Experiment gives InN (wurtzite, P63mc) a density of 6.813 g/cm³ (300 K, X-ray density). With DFT-PBEsol, we obtain for indium nitride [P-6m2, hexagonal] a density of 8.200 g/cm³, a mean distance to the nearest neighbour of 2.360 Å, a lattice constant a of 3.216 Å, a lattice constant c of 2.913 Å and a shortest distance from In to another atom of 2.360 Å. With rev-vdW-DF2, we obtain for MoSeTe [P6_3mc, hexagonal] an energy relative to the P-6m2 order of -7.368 meV/atom. With DFT-r2SCAN, we obtain for Ga4Al2P5As [Pmm2, orthorhombic] (-0.5% [010] uniaxial strain) a hole mass (harmonic mean over directions) of 0.261 m_e. As measured, TiCo2Sn (Fm-3m) has a saturation moment per atom of 0.4875 μB (L2_1 full Heusler). Calculations on full-Heusler TiCo2Sn with DFT-PBE yield a net moment of 0.5 μB/atom. With MACE-MPA-0 (machine-learned potential), we obtain for Mo2Si3C5 [P3m1, trigonal] (remark: without LO-TO splitting) a top optical phonon of 721 cm-1. With DFT-PBE, we obtain for zinc pyroarsenate [C2/m, monoclinic] (biaxially strained by +1.2% in the (010) plane) a computed smallest direct gap of 2.046 eV. Calculations on rhombohedral nickel subsulfide (biaxially strained by +3% in the (0001) plane) with MACE-MPA-0 (machine-learned potential) yield a lowest optical phonon at the zone centre (negative if imaginary) of 123.6 cm⁻¹. Experiment gives CsPbBr3 (Pm-3m) at ambient pressure a volume of 40.45 Å³/atom (diffraction). Calculations on cubic cesium lead bromide (under 2 GPa pressure) with DFT-PBE yield a volume of 40 Å³/atom. Calculations on Hg3Zn5Te8 [P3m1, trigonal] with Stillinger-Weber (force field) yield a lowest optical phonon at the zone centre (negative if imaginary) of 16.34 cm⁻¹. Calculations on NiAl2 [C2/m, monoclinic] (biaxially strained by -2.25% in the (001) plane) with EAM (force field) yield an energy relative to the unstrained cell of 8.415 meV/atom and a mean in-plane stress, positive in tension of -4.835 GPa. Calculations on 2H-copper aluminum oxide [P6_3/mmc, hexagonal] ((0001)-plane biaxial strain: +2.4%, cell clamped out of plane) with DFT-PBEsol yield an energy relative to the unstrained cell of 12.06 meV/atom and a mean in-plane stress, positive in tension of 8.099 GPa. Calculations on CoAl4 [I4/m, tetragonal] (-0.8% [001] uniaxial strain) with DFT-PBEsol yield a density of states within about 0.2 eV of the Fermi level of 0.481 states/eV per atom, an energy relative to the unstrained cell of 0.428 meV/atom and a uniaxial stress, positive in tension of -1.198 GPa. Calculations on Li2PbHfSe4 [Pmm2, orthorhombic] with revPBE (remark: doubtful) yield a mean electron mass of 0.45 m_e. Calculations on Nb2W3C2N3 [P-6m2, hexagonal] with MACE-MPA-0 (machine-learned potential) yield a bulk modulus of 325 GPa. Calculations on YFe3 [R-3m, rhombohedral] (biaxially strained by -2.4% in the (0001) plane) with SevenNet-l3i5 (machine-learned potential) yield a volume of 15 Å³/atom. With DFT-PBE, we obtain for IGZO [R3m, rhombohedral] (remark: doubtful) a hole mass (harmonic mean over directions) of 0.995 m_e. When unstrained MoS2 (2H, P63/mmc) is measured, the hole mass is 0.8 m_e (in the basal plane, 20 K, ARPES). Calculations on rhombohedral molybdenum disulfide (biaxially strained by -0.5% in the (0001) plane) with DFT-PBEsol yield a hole mass (harmonic mean over directions) of 0.674 m_e. With rev-vdW-DF2, we obtain for silver chloride [Cmcm, orthorhombic] (using the InCl cell parameters) a mean distance to the nearest neighbour of 2.552 Å and a mean distance from the Ag site to its 5 nearest neighbours of 3.003 Å. With GFN1-xTB (tight binding), we obtain for W6Ag [Fmmm, orthorhombic] (remark: without LO-TO splitting) a top optical phonon of 220 cm-1. Calculations on Zn2Hg2Se3Te [Pm] (+1.2% uniaxial strain along [100]) with PET-OMAD-S (machine-learned potential) yield an energy relative to the unstrained cell of 0.900 meV/atom and a uniaxial stress, positive in tension of 0.893 GPa. Calculations on dihafnium nitride [P4_2/mnm, tetragonal] with DFT-PBE yield a density of states within about 0.2 eV of the Fermi level of 0.416 states/eV per atom. Calculations on PtNi3Al4 [Pm, monoclinic] (+2% [010] uniaxial strain) with DFT-PBE yield a density of states within about 0.2 eV of the Fermi level of 0.371 states/eV per atom, an energy relative to the unstrained cell of 3.328 meV/atom and a uniaxial stress, positive in tension of 3.986 GPa. With GFN1-xTB (tight binding), we obtain for B3PAs2 [Imm2, orthorhombic] a volume of 13 Å³/atom. With DFT-PBE, we obtain for a two-dimensional crystal of germanium selenide (+2.25% uniaxial strain along the shortest lattice vector) a computed band gap of 1.1 eV. Calculations on BiNbO4 [Pnna] with DFT-PBE (remark: doubtful: it includes the strain energy of another functional's geometry) yield an energy of formation of -2.1 eV/atom. Measurements on PbHfO3 (perovskite, Pbam) at ambient pressure find a band gap of 3.4 eV (optical measurement). With PBEsol0, we obtain for lead hafnate [P4mm, tetragonal] (under 4 GPa pressure) a computed band gap of 3.9 eV. With DFT-PBEsol, we obtain for AuZnAl [F-43m, cubic] a density of states within about 0.2 eV of the Fermi level of 0.338 states/eV per atom, a mean Fermi velocity of 12.02 10⁵ m/s, a shear modulus (Hill average) of 17.15 GPa, a Young's modulus (Hill average) of 48.83 GPa, an elastic constant C11 of 121.7 GPa and an elastic constant C12 of 99.13 GPa. Calculations on Ba2SrHf3O9 [P4mm, tetragonal] (using the Ba2SrTi3O9 cell parameters) with DFT-r2SCAN yield a computed smallest direct gap of 4.281 eV. With DFT-PBE, we obtain for InGa2BN4 [Pm, monoclinic] a lattice constant a of 5.141 Å, a lattice constant b of 3.181 Å, a lattice constant c of 5.494 Å, a density of 5.936 g/cm³, a mean distance to the nearest neighbour of 1.785 Å and a β of the conventional cell of 90.97 °. Calculations on HfNb3O8 [Immm, orthorhombic] with BLYP (remark: doubtful: it includes the strain energy of another functional's geometry) yield an energy of formation of -2.8 eV/atom. Calculations on MoTaC2 [P-3m1, trigonal] with DFT-PBEsol yield a volume of 11 Å³/atom. With DFT-PBE, we obtain for Ta4C3 [R3m] a density of states within about 0.2 eV of the Fermi level of 0.234 states/eV per atom.